Simulation summary

According to HSE06@PBE, Zn2HgTe3 (I-4m2) has a calculated band gap of 1.27 eV.

According to GGA-PBEsol, SnSiO4 (Cmmm, orthorhombic) (-3% isotropic strain within the (001) plane) has a calculated smallest direct gap of 2.582 eV.

According to GGA-PBEsol, TaIrCoNi (Pmmm, orthorhombic) has a magnetic moment of 0.15 μB per atom.

At the GGA-PBE level, HfVSe4 (R-3m, rhombohedral) shows a volume of 21.8 Å³ per atom.

At the TPSS level, Au2Bi (Fd-3m, cubic) shows a volume of 21.4 Å³ per atom. In the lab, it shows a volume of 20.87 Å³/atom (diffraction).

According to rev-vdW-DF2, Ge3Hf3N8 (P-6, hexagonal) (+2% isotropic strain within the (0001) plane) has a calculated band gap of 1.51 eV.

At the DFT-LDA level, AlB3N4 (Pmm2, orthorhombic) (remark: doubtful) shows an electron effective mass of 0.72 electron masses.

According to MACE-MPA-0 (machine-learned potential), LiAg2Al (P4/mmm) (+1% biaxial strain in the (001) plane) has a lowest optical phonon at the zone centre (negative if imaginary) of 77.85 cm⁻¹.

At the r2SCAN+rVV10 level, Si3Ge3N8 (Cc, monoclinic) ([001]–[010] shear strain: +5.4%) shows an energy relative to the unstrained cell of 11.96 meV/atom and a shear stress of 6.265 GPa.

According to r²SCAN, TiVC2 (Pmmm, orthorhombic) has a formation energy of -0.02 eV per atom.

At the PBE+D3(BJ) level, NbMoS4 (P-6m2) (+1% biaxial strain in the (0001) plane) (remark: without LO-TO splitting) shows a highest zone-center phonon of 439 cm⁻¹.

According to MACE-MPA-0 (machine-learned potential), SnGe5N8 (R-3m) (-0.8% biaxial strain in the (11-20) plane) has an energy relative to the unstrained cell of 1.831 meV/atom and a mean in-plane stress, positive in tension of -3.436 GPa.

According to GGA-PBEsol, SnHfO2S (P4/mmm, tetragonal) has a volume of 16.8 Å³ per atom.

According to MACE-MPA-0 (machine-learned potential), La2MgSnO6 (P4/mmm, tetragonal) has a volume of 13.0 Å³ per atom.

At the GGA-PBE level, Ga3AlSb4 (P3m1, trigonal) (remark: doubtful) shows a shear modulus (Hill average) of 24.59 GPa, a Young's modulus (Hill average) of 62.44 GPa, an elastic constant C11 of 80.24 GPa, an elastic constant C12 of 35.76 GPa, an elastic constant C13 of 18.75 GPa and an elastic constant C33 of 99.19 GPa.

According to GGA-PBE, ScPO4 (I-4) (+2.4% biaxial strain in the (001) plane) has a calculated band gap of 4.96 eV. In the lab, unstrained ScPO4 (I41/amd) shows an optical gap of 7.5 eV (powder, exciton peak in VUV luminescence excitation spectrum).

According to GGA-PBEsol, a free-standing 2D crystal of InGaSe2 (+1.6% uniaxial strain along the shortest lattice vector) has a transverse strain in the plane of -0.436 %.

According to LAK, NbTiO4 (Pmn21, orthorhombic) (remark: doubtful: it includes the strain energy of another functional's geometry) has a formation energy of -3.14 eV per atom.

According to DFT-LDA, PdAu4Cu3Sn4 (C2/m) (-3.6% uniaxial strain along [001]) has a volume of 17.2 Å³ per atom.

At the GGA-PBE level, GeHf5N8 (I-4, tetragonal) (-1% isotropic strain within the (001) plane) shows an energy relative to the unstrained cell of 2.201 meV/atom and a mean in-plane stress, positive in tension of -2.355 GPa.

According to GGA-PBEsol, Pb6SeTe5 (P-3m1, trigonal) (remark: doubtful) has an electron effective mass of 0.12 electron masses.

According to GGA-PBEsol, C15 YRh2 (-0.75% isotropic strain within the (001) plane) has a calculated band gap of 0.00 eV.

According to r²SCAN, In6AlP5As2 (I4mm, tetragonal) has a density of 5.716 g/cm³, a mean distance to the nearest neighbour of 2.628 Å, a lattice constant a of 3.841 Å, a lattice constant c of 40.19 Å and a mean distance from the Al site to its 6 nearest neighbours of 2.621 Å.

According to DFT-LDA, NiCrO4 (Cmcm, orthorhombic) (+0.8% isotropic strain within the (001) plane) has a lattice constant a of 5.427 Å, a lattice constant b of 7.927 Å, a lattice constant c of 5.891 Å, a density of 4.579 g/cm³, a mean distance to the nearest neighbour of 1.695 Å and a shortest distance from Ni to its first shell of neighbours of 1.878 Å. As measured, NiCrO4 (Cmcm) has a = 5.484, b = 8.22, c = 6.127 Å (diffraction, on the paper's own axes).

According to GGA-PBEsol, CaPbZr2O6 (Amm2, orthorhombic) (remark: doubtful) has an electron effective mass of 0.77 electron masses.

At the HSE06@PBE level, K2Hg3Ge2S8 (C2, monoclinic) (-3% [100] uniaxial strain) shows a calculated band gap of 2.45 eV. In experiments on unstrained K2Hg3Ge2S8 (C2), the band gap is 2.7 eV.

According to GGA-PBE, Li6FeCl8 (Fm-3m, cubic) has a formation energy of -1.62 eV per atom.

According to DFT-LDA, Mo8Se3Te (P3m1) has a formation energy of 0.25 eV per atom.

According to r²SCAN, NiAs-type PtSb (P63/mmc) has a volume of 20.9 Å³ per atom. When it is measured, the volume is 20.20 Å³/atom (diffraction).

According to vdW-DF2, ScAlN2 (P3m1, trigonal) has a volume of 13.2 Å³ per atom.

According to GGA-PBEsol, AuCuSc2O4 (P-6m2, hexagonal) (pressure: 9 GPa) has a calculated smallest direct gap of 1.912 eV.

According to optB88-vdW, HfTiSe4 (P-3m1, trigonal) (remark: doubtful: it includes the strain energy of another functional's geometry) has a formation energy of -1.25 eV per atom.